Computed values

r2SCAN+rVV10 run on C16H4F6P2O2 (P-1, triclinic) finished: computed E_g^dir = 1.626 eV
r²SCAN run on Ag3P11 (Cm, monoclinic) finished: volume per atom = 20.4 Å³/atom; vs expt.: volume 20.31 Å³/atom (diffraction)
DD-PBE0 run on YIn3AlN5 (Imm2, orthorhombic) finished: computed E_g^dir = 1.395 eV
HSE06+D3(BJ) run on Nb2Re2S5Te3 (P3m1, trigonal), ε_biax = -1% in the (0001) plane finished: computed bandgap energy = 0.00 eV
GAM run on Fe4Co3 (I4/mmm) (remark: doubtful: it includes the strain energy of another functional's geometry) finished: formation energy per atom = -0.08 eV per atom
rev-vdW-DF2 run on Hf2NbS3Te3 (P3m1), -3% biaxial strain in the (0001) plane finished: N(E) within ~0.2 eV of E_F = 0.547 states/eV per atom, half-trace of the in-plane stress tensor (compression negative) = -3.851 GPa
PET-OMat-S (machine-learned potential) run on In4AsSb3 (I-42m, tetragonal) finished: polycrystalline shear modulus in the Voigt-Reuss-Hill approximation = 18.81 GPa, Young's modulus (Voigt–Reuss–Hill average) = 48.40 GPa, elastic tensor component C11 = 53.76 GPa, elastic tensor component C12 = 30.20 GPa, elastic tensor component C13 = 29.96 GPa, elastic tensor component C33 = 52.36 GPa
r²SCAN run on Mg4STe3 (P3m1, trigonal) finished: electron effective mass = 0.27 m0
GGA-PBEsol run on SnS2, sheet, -1.2% biaxial strain in its plane finished: ionization energy = 6.63 eV
GGA-PBEsol run on WGa2OF5 (I4mm, tetragonal) (remark: doubtful: the average over energy may be far from the value at the Fermi level itself, and can even change the other way) finished: N(E) within ~0.2 eV of E_F = 0.578 states/eV per atom
HSEsol run on Mg2HgZn2Se5 (I-4m2, tetragonal) finished: computed E_g^dir = 1.773 eV
r2SCAN+D3(BJ) run on Ni2CuTe6 (C2/m, monoclinic) finished: mass density = 7.737 g/cm3, average nearest-neighbor distance = 2.580 Å, a-axis lattice constant = 12.31 Å, lattice parameter b = 3.862 Å, lattice parameter β (conventional cell) = 94.61 °, average Te-site bond length (3 nearest neighbors) = 2.608 Å
MACE-MPA-0 (machine-learned potential) run on Ru4Co5Ni (P-6m2, hexagonal) finished: lowest zone-centre optic mode frequency (negative when imaginary) = 41.68 cm⁻¹
TPSS run on RbHgBr3 (Pm-3m, cubic) (remark: doubtful: it includes the strain energy of another functional's geometry) finished: formation energy per atom = -1.03 eV per atom
GGA-PBEsol run on AgNi2VS4 (P-42m, tetragonal) (remark: doubtful: the average over energy may be far from the value at the Fermi level itself, and can even change the other way) finished: N(E) within ~0.2 eV of E_F = 0.806 states/eV per atom
r²SCAN run on Mo2W5 (R-3m) finished: N(E) within ~0.2 eV of E_F = 0.445 states/eV per atom, polycrystalline shear modulus in the Voigt-Reuss-Hill approximation = 147.9 GPa, Young's modulus (Voigt–Reuss–Hill average) = 382.0 GPa, elastic tensor component C11 = 496.9 GPa, elastic tensor component C12 = 206.0 GPa, elastic tensor component C13 = 215.5 GPa
HSE run on La2Ag3AlSn4 (P-4m2, tetragonal) finished: computed bandgap energy = 0.00 eV
LDA run on WMo2Te6 (P-6m2, hexagonal) finished: computed bandgap energy = 0.78 eV
r²SCAN run on Nb4ReMo (Cmmm, orthorhombic) finished: a-axis lattice constant = 4.552 Å, lattice parameter b = 9.798 Å, c-axis lattice parameter = 4.553 Å, mass density = 10.69 g/cm3, average nearest-neighbor distance = 2.766 Å, shortest Mo–neighbor distance in the first coordination shell = 2.765 Å
EAM (force field) run on Ag5Au2 (C2/m), +2% biaxial strain in the (100) plane finished: E(ε) − E(0) = 4.549 meV atom⁻¹, half-trace of the in-plane stress tensor (compression negative) = 2.032 GPa
r²SCAN run on HfTi3C2N2 (Pmmm, orthorhombic), ε_biax = -1% in the (001) plane finished: a-axis lattice constant = 3.068 Å, lattice parameter b = 4.299 Å, c-axis lattice parameter = 6.247 Å, mass density = 7.539 g/cm3, average nearest-neighbor distance = 2.143 Å, shortest C–neighbor distance in the first coordination shell = 2.149 Å
PET-OMAD-S (machine-learned potential) run on CuAsN2 (I-42d, tetragonal) (remark: without LO-TO splitting) finished: maximum zone-center phonon frequency (no LO-TO splitting) = 694 cm⁻¹
r2SCAN+D3(BJ) run on C20H17ClN2O4 (P1, triclinic) (remark: doubtful) finished: electron effective mass = 5.44 m0
SOGGA run on Ti5C4O (R-3m) finished: volume per atom = 9.8 Å³/atom